crystal; space group; system; theory; V/N [A^3/atom]; expt.
GaBSb2; P-4m2; -; optB88-vdW; 24.3; -
Y4CdAuZn2; Pmm2; -; SevenNet-0 (machine-learned potential); 24.0; -
Nb3AlN; Cmcm; -; PET-MAD-S 1.6 (machine-learned potential); 14.6; -
CsMnOsO6; P312; -; DFT-r2SCAN; 16.6; -
Mo4TiSe8Te2; P3m1; -; rev-vdW-DF2; 21.4; -
IrSbP; P21/c; -; DFT-r2SCAN; 18.7; -
C6H10N2O4; Ibam; at 3 gigapascals; HSE06+D3(BJ); 7.3; C6H10N2O4 (Ibam) at ambient pressure: volume = 8.17 Å³/atom (293 K, diffraction)
Bi3S4; R-3m; +1.6% biaxial strain in the (0001) plane; HSE06+D3(BJ); 25.0; -
SrSnO3; Imma; +2.4% uniaxial strain parallel to [010]; DFT-PBEsol; 13.5; unstrained SrSnO3 (Pnma): volume = 13.13 Å³/atom (diffraction)
Hf6Bi2As; P-62m; -; r²SCAN+SOC; 21.6; -
LaCo2; Fd-3m; ferromagnetic (001) sheets with alternating magnetization; DFT-PBEsol; 15.1; -
RuCuAl; Imma; +0.5% uniaxial strain parallel to [001]; PET-OMat-S (machine-learned potential); 13.2; -
Ga3Al2PSb4; R3m; -; MACE-MPA-0 (machine-learned potential); 28.1; -
Sr2Pd2Al; Fdd2; +2% biaxial strain in the (001) plane; DFT-r2SCAN; 25.3; unstrained Sr2Pd2Al (Fdd2): volume = 24.52 Å³/atom (293 K, diffraction)
MgAg2SnTe3Se; Cm; -; DFT-PBEsol; 31.1; -
Fe4Pd3Ni; I4/mmm; -0.8% (001) biaxial strain; EAM (force field); 12.9; -
MnGeTe3; R-3; non-spin-polarized; rev-vdW-DF2; 24.7; -
Cu2MgGeSe4; I-4; -; DFT-r2SCAN; 22.6; -
coloradoite (HgTe); -; -2% (110) biaxial strain; PET-MAD-S 1.6 (machine-learned potential); 34.9; unstrained HgTe (F-43m): volume = 33.70 Å³/atom (diffraction)
Cd4Bi2O; I4/mmm; -; DFT-r2SCAN; 24.0; -
K2CdSiTe4; I-42m; I-42m order with 33% unlike pairs; PET-MAD-S 1.6 (machine-learned potential); 32.7; -
wolframite-type InVO4; P2/c; -1% (100) biaxial strain; CHGNet 0.3.0 (machine-learned potential); 11.4; unstrained InVO4 (Cmcm): volume = 13.53 Å³/atom (diffraction)
4H(b)-TaSe2; -; -; r²SCAN+D3(BJ); 21.9; volume = 21.67 Å³/atom (diffraction)
Fe4PtPd3; C2/m; -; SevenNet-0 (machine-learned potential); 13.8; -